r²SCAN gives Sm2MgGe2 in P4/mbm, #127 a highest mode slope of 4.1 cm-1/GPa, a highest mode Gruneisen parameter of 1.30, a least Gruneisen parameter of modes from 50 cm-1 of 0.8 and a bulk modulus of 74 GPa.

r²SCAN gives Sc2CoSi2 in C2/m, #12 a highest mode slope of 4.5 cm-1/GPa, a highest mode Gruneisen parameter of 1.35, a least Gruneisen parameter of modes from 50 cm-1 of 0.7 and a bulk modulus of 121 GPa.

r²SCAN predicts that HfSn in P213 has a highest mode slope of 2.8 cm-1/GPa, a highest mode Gruneisen parameter of 1.61, a least Gruneisen parameter of modes from 50 cm-1 of 0.7 and a bulk modulus of 109 GPa.

r²SCAN gives ZnBe2Se3 in Cc, #9 a highest mode slope of 9.3 cm-1/GPa, a highest mode Gruneisen parameter of 1.33, a least Gruneisen parameter of modes from 50 cm-1 of -0.4 and a bulk modulus of 74 GPa.

r²SCAN gives tetragonal spinel CuRh2O4 a highest mode slope of 5.5 cm-1/GPa, a highest mode Gruneisen parameter of 1.57, a least Gruneisen parameter of modes from 50 cm-1 of -0.12 and a bulk modulus of 163 GPa.

r²SCAN gives wolframite-type ScTaO4 a highest mode slope of 4.4 cm-1/GPa, a highest mode Gruneisen parameter of 0.99, a least Gruneisen parameter of modes from 50 cm-1 of -3.02 and a bulk modulus of 189 GPa.

r²SCAN predicts that Ni3P in Cmcm has a highest mode slope of 3.3 cm-1/GPa, a highest mode Gruneisen parameter of 1.68, a least Gruneisen parameter of modes from 50 cm-1 of 1.6 and a bulk modulus of 219 GPa. As measured, Ni3P (schreibersite, I-4) has a bulk modulus of 195 GPa (298 K, isothermal, third-order Birch-Murnaghan fit, powder and single-crystal data, synchrotron XRD compression).

r²SCAN gives Bi12SiO20 in I23, #197 a highest mode slope of 7.1 cm-1/GPa, a highest mode Gruneisen parameter of 0.55, a least Gruneisen parameter of modes from 50 cm-1 of 0.1 and a bulk modulus of 64 GPa. As measured, Bi12SiO20 (I23) has a bulk modulus of 63 GPa (powder, synchrotron X-ray diffraction under pressure).